Calculated properties

Q: What does r2SCAN meta-GGA give for antiperovskite Ca3SnO [Pm-3m] (remark: doubtful: the gap is so narrow that the bands may be crossed or inverted)?
A: The computed direct gap E$_{g}$,dir is 0.142 eV.

Q: What does r2SCAN meta-GGA give for SnSi$_{5}$ [Imm2, No. 44] (fixed GeSi$_{5}$ cell)?
A: The average nearest-neighbor distance ⟨d$_{NN}$⟩ is 2.328 angstrom and the mean distance d$_{avg}$ of the 4 nearest atoms from the Sn site is 2.512 angstrom.

Q: What does TM give for TiCaO$_{3}$ [R-3, No. 148]?
A: The volume is 12.2 Å3/atom.
In experiments on TiCaO3 (Pnma), the volume is 11.17 Å³/atom (298 K, diffraction).

Q: What does r2SCAN meta-GGA give for Hg2Cd4S3Se3 [P3m1] (remark: without LO-TO splitting)?
A: The top zone-centre optical mode is 286 cm⁻¹.

Task: estimate the PBEsol+U result for AgEuSeF [P4/nmm, No. 129] (+1% [110] uniaxial strain).
Answer: net magnetization 1.75 μB per atom

Q: What does r2SCAN+D3(BJ) give for Bi2TlO4F [C2/m]?
A: The computed direct gap E$_{g}$,dir is 2.035 eV.

Task: estimate the PET-MAD-S 1.6 (machine-learned potential) result for AgLaMgY [F-43m, No. 216].
Answer: volume 27.3 Å3/atom

Q: What does WC give for ZB GaAs (+4.5% [001] uniaxial strain)?
A: The total energy per atom referenced to zero strain is 11.45 meV per atom and the uniaxial tensile stress (negative in compression) is 3.659 GPa.

Task: estimate the HSE06 hybrid DFT result for MgSe [R3m].
Answer: computed band gap 3.63 eV
Experiment gives MgSe (zinc blende, F-43m) a band gap of 4.05 eV (300 K).

Task: estimate the DFT-LDA result for Au2SiSe3 [Cmc21].
Answer: computed band gap 1.13 eV

Q: What does r2SCAN+rVV10 give for Al$_{2}$ZnW [I-4m2, No. 119] (-1% isotropic strain within the (001) plane)?
A: The volume is 14.2 Å3/atom.

Q: What does PET-MAD-S 1.6 (machine-learned potential) give for InB$_{3}$N$_{2}$Sb$_{2}$ [P-4m2, No. 115]?
A: The ΔH$_{f}$ is 0.51 eV atom⁻¹.

Task: estimate the r2SCAN meta-GGA result for A15 Fe [Pm-3n].
Answer: net magnetization 2.68 μB per atom
As measured, Fe (bcc, Im-3m) has a saturation moment per atom of 2.18 μB (derived from saturation magnetisation).

Q: What does r2SCAN meta-GGA give for Ga$_{3}$AgSc$_{2}$ [Pmm2, No. 25] (12 GPa) (remark: without LO-TO splitting)?
A: The top zone-centre optical mode is 292 cm⁻¹.

Task: estimate the PET-OMat-S (machine-learned potential) result for CuLaSi [P6$_{3}$/mmc, No. 194] (fixed LaZnSi cell).
Answer: lowest ω$_{opt}$(Γ) (< 0 if imaginary) 71.65 cm⁻¹

Task: estimate the r2SCAN+rVV10 result for ZnCuRu$_{2}$ [P4mm, No. 99].
Answer: compression modulus 215 GPa